[HSE06] CsRbPa2S6 (space group P21/m): computed E_gap = 2.74 eV
[DD-RSH-CAM with spin-orbit coupling] Ca3(CN2)Te2 (space group C2/m): computed E_gap = 3.50 eV
[HSE06] BaIn2Te4 (space group I422): computed E_gap = 1.52 eV
[HSE06] Cs2TeF6 (space group R3m): computed E_gap = 5.61 eV
[HSE06] alpha-PbSnF4 (space group P4/nmm): computed E_gap = 4.24 eV; vs measured: PbSnF4 (fluorite, Fm-3m): band gap 3.5 eV (quenched to room temperature)
[HSE06] Mg4Sb2S (space group R3m): computed E_gap = 1.01 eV
[HSE06] BiCuSeCl2 (space group Cmcm): computed E_gap = 1.69 eV; vs measured: BiCuSeCl2 (Pnma): band gap 1.33 eV (powder, 300 K, diffuse reflectance)
[HSE06] ilmenite-type LiTaO3: computed E_gap = 6.08 eV; vs measured: LiTaO3 (R3c): band gap 4.7 eV
[HSE06] LaSeS (space group P21/c): computed E_gap = 0.31 eV
[HSEsol] Tl2HgSiSe4 (space group I-42m): computed E_gap = 1.19 eV
[HSE06] InGaTe2I2 (space group P3m1): computed E_gap = 1.56 eV
[r²SCAN] Li2CdMn4N4 (space group Pmm2): computed E_gap = 0.00 eV
[HSE06] 2H-AuAlO2: computed E_gap = 1.88 eV
[HSE06] Cu2Al2SeS3 (space group C2): computed E_gap = 2.88 eV
[HSE06] LiMnP (space group P4/nmm): computed E_gap = 1.51 eV
[HSE06] TlGaSe2 (space group I4/mcm): computed E_gap = 1.06 eV; vs measured: TlGaSe2 (C2/c): band gap 1.93 eV (indirect)
[r²SCAN] CoB9N9 (space group R3m): computed E_gap = 0.00 eV
[r²SCAN] CePt4Al4 (space group Cmme): computed E_gap = 0.00 eV
[GW (G0W0@HSE06)] KBiClF7 (space group C2/m), start: HSE06: computed E_gap = 6.80 eV
[r²SCAN] ZnAs2 (space group I4122): computed E_gap = 0.71 eV; vs measured: ZnAs2 (P21/c): band gap 1.05 eV (a direct gap, at an unstated temperature, from exciton absorption spectra)
[HSE06] Mg2Hf3Ta2O13 (space group P-1), no spin: computed E_gap = 4.43 eV
[r2SCANh] CaHf2O5 (space group Imm2): computed E_gap = 4.87 eV
[r²SCAN] Rb5KO3 (space group Amm2): computed E_gap = 2.30 eV
[HSE06] Cs2KAgO2 (space group Pnnm): computed E_gap = 3.11 eV
[HSEsol] Cs2P2S6 (space group Immm): computed E_gap = 2.93 eV
[DD-RSH-CAM] Al3BN4 (space group Pm): computed E_gap = 6.43 eV
[HSEsol] Ag2Br3 (space group P-1): computed E_gap = 0.00 eV
[HSE06] anti-Ruddlesden-Popper Sr4Sb2O (space group I4/mmm): computed E_gap = 1.56 eV
[HSE06] BaTiWN4 (space group I-4): computed E_gap = 2.96 eV
[r2SCANh] Na2Cd4S5 (space group R3m): computed E_gap = 1.87 eV
[r²SCAN] KAuS (space group Cmcm): computed E_gap = 2.44 eV
[r²SCAN] Ba2LuTaO6 (space group Fm-3m): computed E_gap = 3.99 eV